Calculated properties

1. GaScSe3TeZn (P1): HSE06 theoretical electronic band gap 2.51 eV
2. cubic cadmium telluride, uniaxial [001] strain of +1%: r²SCAN theoretical electronic band gap 1.13 eV; vs measured: unstrained CdTe (F-43m): band gap = 1.45 eV (bulk)
3. CuPdP (P4/nmm): optB86b-vdW theoretical electronic band gap 0.00 eV
4. potassium nickel selenide (KNi2Se2) (I4/mmm): HSE06 (remark: doubtful: it relaxed to a cell whose proportions differ from the given one's by over 8%) theoretical electronic band gap 0.00 eV; vs measured: band gap = 0 eV (a metal, no gap)
5. SiP (I4mm): r2SCAN+rVV10 theoretical electronic band gap 0.00 eV; vs measured: SiP (Cmc21): band gap = 1.71 eV
6. ordered HfS1.5Te0.5 (P3m1): TPSS theoretical electronic band gap 0.00 eV
7. potassium platinum arsenide (K2PtAs2) (Cmcm), same cell size and shape as K2PtP2: HSE06 theoretical electronic band gap 1.09 eV
8. SrZnGaGe2 (I-4m2): HSE06 theoretical electronic band gap 0.00 eV
9. BaCaFeS6Sr (F-43m): HSE06 theoretical electronic band gap 0.00 eV
10. indium scandium nitride (In5ScN6) (P31m): evGW@r2SCAN theoretical electronic band gap 1.31 eV
11. BiNb2O8Sb (P-1): r2SCAN+D3(BJ)-ATM theoretical electronic band gap 2.86 eV
12. scandium oxide (Sc6O) (P-31m), uniaxial [0001] strain of -4.5%: HSE06 theoretical electronic band gap 0.00 eV
13. BBrClI (P21/m): RS-DDH theoretical electronic band gap 6.20 eV
14. CsSeTeY (R3m): PBEsol theoretical electronic band gap 1.17 eV
15. C5P4 (R3c): rVV10 theoretical electronic band gap 2.37 eV
16. Sc2S2Te (Immm), +3% biaxial strain in the (100) plane: PBEsol0 theoretical electronic band gap 2.08 eV
17. B3 beryllium telluride, uniaxial ε_[001] = +1%, ε⊥ = 0: r²SCAN theoretical electronic band gap 2.36 eV; vs measured: unstrained BeTe (zinc blende, F-43m): band gap = 2.8 eV (300 K, indirect, optical reflection)
18. BaSr2Mg (P4/mmm), on the lattice of BaSr2Zn: HSE06 theoretical electronic band gap 0.00 eV
19. Na2O4RbSb (I-42m): TASK theoretical electronic band gap 4.63 eV
20. CaCdAgIn (F-43m): HSE06 theoretical electronic band gap 0.00 eV
21. ordered Mg0.2Hg0.8S (I-4m2): MS-B86bl theoretical electronic band gap 0.29 eV
22. Pb5S4Te (C2/m): HSEsol theoretical electronic band gap 0.72 eV
23. In2Ni4PSbTi4 (I-4): HSE06 theoretical electronic band gap 0.61 eV
24. Zr-Nb-W compound ZrNbW4 (F-43m): LAK theoretical electronic band gap 0.00 eV